* MgHf3N [Cmcm]: DFT (r2SCAN) ΔHf -0.74 eV per atom
* CaBiAlTiO6 [Pc]: r²SCANh ΔHf -2.85 eV per atom
* Tm26S33 [Cm]: DFT (r2SCAN) ΔHf -2.34 eV per atom
* gamma-indium sesquiselenide: r²SCAN+rVV10 ΔHf -0.67 eV per atom [measured: In2Se3 (phase not stated): formation enthalpy -82 kcal/mol (298 K)]
* barium cerium oxide [R-3]: DFT (r2SCAN) ΔHf -3.36 eV per atom [measured: BaCeO3 (Pnma): formation enthalpy -1690 kJ/mol (298.15 K, solution calorimetry in HCl + KI)]
* V2CCl2 [P-3m1]: DFT (r2SCAN) ΔHf -1.10 eV per atom
* HfGaAgS4 [Imma]: r²SCAN+rVV10 ΔHf -0.97 eV per atom
* Ta3TiSr4O12 [P4/mmm]: DFT (r2SCAN) ΔHf -3.23 eV per atom